Computed values

Within r2SCAN+D4, Fe14Y2B (#136) is found to have a magnetic moment per atom of 1.94 Bohr magnetons per atom. Experiment gives it a saturation moment per atom of 1.74 μB (magnetisation measurement). Within r2SCAN+rVV10, YbB6 (Pm-3m) is found to have a lattice parameter a of 4.104 Å. Experimentally, it has a = 4.14 Å (cubic). Ru4CeSb12 (#204) was studied in PBE, where its lattice parameter a equals 9.374 Å. In the lab, it shows a = 9.266 Å (X-ray diffraction). Tl-2212 (Cu2CaBa2Tl2O8) was studied in vdW-DF2, where its E_f equals -1.77 eV atom⁻¹. D022 TiAl3 (I4/mmm) was studied in HSEsol, where its lattice parameter a equals 3.795 Å and its c equals 8.551 Å. Experiment gives TiAl3 (I4/mmm) a = 3.85, c = 8.59 Å (D0_22). pyrochlore Y2Ti2O7 (Fd-3m) was studied in revPBE (remark: the highest polar mode's), where its zone-center transverse-optic mode frequency ω_TO equals 509 1/cm. Within vdW-DF2, ZnCu2SiS4 (#31) is found to have a volume of 20.0 Å³ per atom. Experimentally, it has a volume of 18.26 Å³/atom (296 K, diffraction). perovskite ZnKF3 was studied in PBE0 (remark: of the electrons alone, at long wavelengths), where its refractive index equals 1.47 and its n_max − n_min equals 0.000. Measurements on ZnKF3 (Pm-3m) find a refractive index of 1.53 (at 589 nm). AlNb4C3 MAX phase was studied in revPBE, where its E_f equals -0.56 eV atom⁻¹. Within BLYP, CsCl-type AlFe is found to have a magnetic moment per atom of 0.33 Bohr magnetons per atom. Within SCAN, crocoite (CrPbO4) is found to have a compression modulus of 51 GPa. Experimentally, it has a bulk modulus of 57 GPa (powder, 295 K, X-ray diffraction in a diamond cell). Cs2W3O9(TeO3) (P63) was studied in r2SCAN, where its E_f equals -2.20 eV atom⁻¹. Within r2SCAN+D3, hexagonal HfB2 is found to have a volume of 9.8 Å³ per atom. In experiments on it, the volume is 9.90 Å³/atom (diffraction). AlGdO3 perovskite was studied in r2SCAN, where its calculated band gap E_g equals 4.63 eV. As measured, AlGdO3 (Pnma) has an optical gap of 7.08 eV (host exciton energy). Within r2SCAN, Cr23C6 (#225) is found to have a spin magnetic moment μ_S on the chromium atom of 2.24 Bohr magnetons. Within MS2, beta-Na2S2 is found to have a lattice parameter a of 4.439 Å and a c of 10.199 Å. In the lab, it shows a = 4.494, c = 10.228 Å (X-ray rotation and powder photographs). tetragonal MoBaO4 was studied in r2SCAN, where its total (electronic + ionic) dielectric constant equals 9.4. When MoBaO4 (I41/a) is measured, the static permittivity is 9.84 (microwave dielectric measurement). villiaumite (NaF) was studied in PBEsol, where its optical dielectric constant equals 1.90. Experiment gives it an electronic permittivity of 1.74 (rocksalt, long-wavelength electronic). Within AFQMC, under hydrostatic pressure, carobbiite (KF) (single point on the r2SCAN geometry) (remark: in a supercell of 8 atoms, carried to the infinite crystal by the RPA) is found to have a compression modulus of 44 GPa. In experiments on it, the bulk modulus is 29.3 GPa (NaCl type, mean cation polyhedral modulus, equals crystal's by symmetry). Within BEEF-vdW, IrSe2 (#62) is found to have a lattice parameter a of 21.378 Å, a cell parameter along the b axis of 3.813 Å and a c of 6.059 Å. Experiment gives it a = 20.94, b = 3.74, c = 5.93 Å (diffraction, on the paper's own axes). Within BEEF-vdW, CrBaO4 (#62) is found to have a volume of 16.5 Å³ per atom. Measurements on CrBaO4 (Pnma) find a volume of 15.38 Å³/atom (diffraction). Mn2CaO4 marokite was studied in optB86b-vdW, where its lattice parameter a equals 3.167 Å, its cell parameter along the b axis equals 9.883 Å and its c equals 9.662 Å. Experimentally, it has a = 3.147, b = 9.953, c = 9.672 Å (20 K, diffraction, on the paper's own axes). CdNa2Ge2S6 (#9) (single point on the r2SCAN geometry) was studied in G₀W₀@HSE06, where its calculated band gap E_g equals 4.28 eV. monoclinic LaPO4 was studied in revTPSS, where its effective isotropic shear modulus μ equals 51.7 GPa, its polycrystalline Young's modulus E equals 134 GPa, its ν_iso equals 0.297, its elastic stiffness constant C11 equals 248 GPa, its elastic stiffness constant C12 equals 70.5 GPa and its elastic stiffness constant C13 equals 67.0 GPa. Measurements on it find a shear modulus of 52 GPa (monazite), a Young's modulus of 133 GPa (monazite) and a Poisson's ratio of 0.28 (monazite). wurtzite AlN was studied in RPBE (remark: the highest of several in any direction), where its LO phonon frequency at Γ equals 869 1/cm. In the lab, it shows a zone-centre LO phonon of 112.8 meV (wurtzite). Within r2SCAN0, lawsonite (CaAl2Si2O7(OH)2·H2O) (#63) is found to have a lattice parameter a of 5.790 Å, a cell parameter along the b axis of 8.776 Å and a c of 13.068 Å. As measured, CaAl2Si2O7(OH)2·H2O (Cmcm) has a = 5.852, b = 8.797, c = 13.126 Å (296 K, diffraction, on the paper's own axes). Within HSE06, Ba6SbB3S12 (#14) is found to have an E_f of -1.55 eV atom⁻¹. calcite CaCO3 was studied in r2SCANh, where its volume equals 12.2 Å³ per atom. As measured, it has a volume of 12.27 Å³/atom (diffraction). Within RPBE, CdGeP2 chalcopyrite is found to have a volume of 23.8 Å³ per atom. When CdGeP2 (I-42d) is measured, the volume is 22.15 Å³/atom (diffraction). WCaO4 (#88) was studied in PBE+D3, where its longitudinal sound velocity equals 4.54 km s⁻¹, its transverse acoustic velocity equals 2.40 km s⁻¹ and its Θ_D equals 337 K. As measured, WCaO4 (I41/a) has a longitudinal speed of sound of 4.616 km/s (tetragonal, 293 K, Hill average of single-crystal elastic constants), a transverse speed of sound of 2.465 km/s (tetragonal, 295 K, Hill average of single-crystal elastic constants) and a Debye temperature of 355 K. cubanite (Fe2CuS3) (#62) was studied in r2SCAN+D3 (remark: D3 may have made this false), where its volume equals 18.0 Å³ per atom. Experimentally, it has a volume of 18.68 Å³/atom (diffraction). Within PBE+D3, C14 Mg2Ca is found to have a lattice parameter a of 6.136 Å and a c of 9.922 Å. In experiments on it, a = 6.23, c = 10.12 Å (hexagonal, phase in as-cast multiphase Mg-Ca-Mn-Zr-Y alloy, XRD).